DFT results

With PBE, we obtain for LiMn2N2F2 (Cm) (-0.5% biaxial strain in the (001) plane) (remark: not the ground state) a magnetic moment of 1.00 Bohr magnetons per atom.

With PBE, we obtain for ZnGePAs (I2$_{1}$2$_{1}$2$_{1}$, no. 24) a formation energy of -0.19 eV atom⁻¹.

Calculations on Ag2CuAl9 (P4/mmm) (+1.6% biaxial strain in the (001) plane) with PBEsol yield a DOS within ~0.4 eV of E$_{F}$ of 0.360 states/eV per atom, a total energy per atom referenced to zero strain of 3.853 meV per atom and an average in-plane normal stress (+ tensile, − compressive) of 2.154 GPa.

With HSE06, we obtain for SnSi$_{11}$ (Pmm2, no. 25) (lattice parameters set to GeSi$_{11}$ values) (remark: doubtful: the step to a band edge, which was taken from another method's bands, may not hold here) a theoretical minimum vertical band gap of 0.801 eV.

Calculations on TiSnAs$_{2}$Te$_{2}$ (Imm2, no. 44) with r2SCAN+rVV10 (remark: doubtful: it includes the strain energy of another functional's geometry) yield a formation energy of -0.27 eV atom⁻¹.

With PBEsol, we obtain for Ru2CuAl (Pmn21) (+1.5% biaxial strain in the (001) plane) a cell length a of 4.389 Å, a lattice parameter b of 4.622 Å, a unit-cell parameter c of 5.218 Å, a volumetric mass density of 9.184 g/cc, an average nearest-neighbour interatomic distance of 2.596 Å and a shortest Cu–X distance (X in the first shell) of 2.594 Å.

Calculations on ZrTi3O8 (P1) with PET-MAD-S 1.6 (machine-learned potential) yield a volume per atom of 10.4 Å³ per atom.

Calculations on ZnGeN$_{2}$ (R3m, no. 160) with PET-MAD-S 1.6 (machine-learned potential) yield a bulk elastic modulus of 160 GPa.

With PBEsol, we obtain for WFe (Cmmm, no. 65) (+2% axial strain in the [001] direction) a volume per atom of 13.5 Å³ per atom.

Calculations on fcc Fe (Fm-3m) with r2SCAN (remark: not the ground state) yield a magnetic moment of 2.84 Bohr magnetons per atom. As measured, Fe (fcc, Fm-3m) has a saturation moment per atom of 2.5 μB (film, metastable fcc, epitaxial, high-spin, lattice constant 3.65 A).

Calculations on moncheite (PtTe$_{2}$) with LDA yield a DOS within ~0.2 eV of E$_{F}$ of 0.442 states/eV per atom.

Calculations on Al$_{2}$SeS (P-6m2, no. 187) (lattice parameters set to Ga$_{2}$SeS values) with LDA yield a theoretical band gap of 0.91 eV.

With PBEsol, we obtain for PtFeCoNi (Pmm2) a formation energy of -0.06 eV atom⁻¹.

With PBE, we obtain for jadeite (NaAlSi$_{2}$O$_{6}$) (under biaxial strain of +0.75% in the (001) plane) a volume per atom of 10.6 Å³ per atom. Experimentally, unstrained NaAlSi2O6 (C2/c) has a volume of 10.06 Å³/atom (diffraction).

With PBEsol, we obtain for CaBi2 (Cmcm) a formation energy of -0.59 eV atom⁻¹.

Calculations on In3GaP4 (Amm2) with PET-OMat-S (machine-learned potential) yield a formation energy of -0.26 eV atom⁻¹.

Calculations on LaZrNO$_{2}$ (Pmma, no. 51) with TPSS yield a theoretical minimum vertical band gap of 1.381 eV. Experimentally, LaZrNO2 (Pnma) has a band gap of 2.8 eV.

Calculations on MnCo$_{7}$ (P4/mmm, no. 123) (under biaxial strain of -2.4% in the (001) plane) with PET-OMat-S (machine-learned potential) yield a volume per atom of 10.7 Å³ per atom.

With rSCAN, we obtain for rutile GeO$_{2}$ a theoretical band gap of 2.22 eV. In experiments on GeO2 (P42/mnm), the band gap is 4.6 eV (rutile).

Calculations on Ge$_{2}$SSe (Pmc2$_{1}$, no. 26) (under biaxial strain of -1.5% in the (001) plane) with r2SCAN yield a theoretical minimum vertical band gap of 1.083 eV. As measured, unstrained Ge2SSe (alloy, Pnma) has a smallest direct gap of 1.38 eV (polarised absorption and photoreflectance).

Calculations on LaCuSTe (P21/c) (-1.5% biaxial strain in the (010) plane) with PBEsol (remark: doubtful: the gap is so narrow that the bands may be inverted) yield a direction-averaged hole mass m$_{h}$ (harmonic mean) of 0.256 m0.

Calculations on SnGe (Fmmm, no. 69) (shear strain of +2.4% between the [100] and [010] directions) with PBEsol yield a DOS within ~0.2 eV of E$_{F}$ of 0.382 states/eV per atom and an average band velocity magnitude at E$_{F}$ of 9.050 10⁵ m/s.

Calculations on InGaAsSb (Pmm2) (+1.5% biaxial strain in the (001) plane, other dimensions held) with PBEsol yield an average nearest-neighbour interatomic distance of 2.611 Å, a shortest As–X distance (X in the first shell) of 2.558 Å and a longest center-to-vertex distance in the As coordination polyhedron of 2.666 Å.

With PBEsol, we obtain for MoTiN$_{2}$ (P4/mmm, no. 123) a volume per atom of 9.6 Å³ per atom.

Calculations on ScInAlN$_{3}$ (P3m1, no. 156) (-1.5% axial strain in the [1-100] direction) with LDA yield a cell length a of 3.068 Å, a unit-cell parameter c of 7.572 Å, a volumetric mass density of 6.095 g/cc, an average nearest-neighbour interatomic distance of 2.128 Å, a shortest N–X distance (X in the first shell) of 2.059 Å and a longest center-to-vertex distance in the N coordination polyhedron of 2.293 Å.

With PET-MAD-S 1.6 (machine-learned potential), we obtain for Pb$_{6}$SeTe$_{5}$ (P2/m, no. 10) an isotropic shear modulus μ (Hill approximation) of 20.52 GPa, an aggregate Young's modulus Y (VRH) of 52.49 GPa, an isotropic Poisson ratio (VRH) of 0.279, a polycrystalline P-wave velocity of 2.907 km/s, a transverse acoustic velocity v$_{T}$ in polycrystalline form of 1.609 km/s and an elastic-constant Debye temperature T$_{D}$ of 164.4 K.

Calculations on PbSiP2 (P3m1) with PBE+D3(BJ) yield a volume per atom of 25.4 Å³ per atom.

Calculations on ScNiBi (F-43m) (on the lattice of ScNiSb) with PBEsol yield a bulk elastic modulus of 134 GPa.

Calculations on MoReTe$_{4}$ (P-6m2, no. 187) (pressurized to 6 GPa) with SCAN yield a DOS within ~0.2 eV of E$_{F}$ of 0.530 states/eV per atom.

Calculations on AgAu$_{3}$Cu$_{2}$Sn$_{2}$ (Pm, no. 6) with PBE yield a DOS within ~0.2 eV of E$_{F}$ of 0.324 states/eV per atom.

With PBEsol, we obtain for Fe$_{4}$Pt (R-3m, no. 166) (lattice parameters set to Fe$_{4}$Co values) a DOS within ~0.2 eV of E$_{F}$ of 0.953 states/eV per atom, a spin polarization near the Fermi level of -26.07 % and a highest spin magnetic moment among all atomic sites of 2.550 μ_B.

Calculations on InGa$_{3}$Se$_{2}$S$_{2}$ (P3m1, no. 156) with PBE+D3(BJ) yield a bulk elastic modulus of 31 GPa.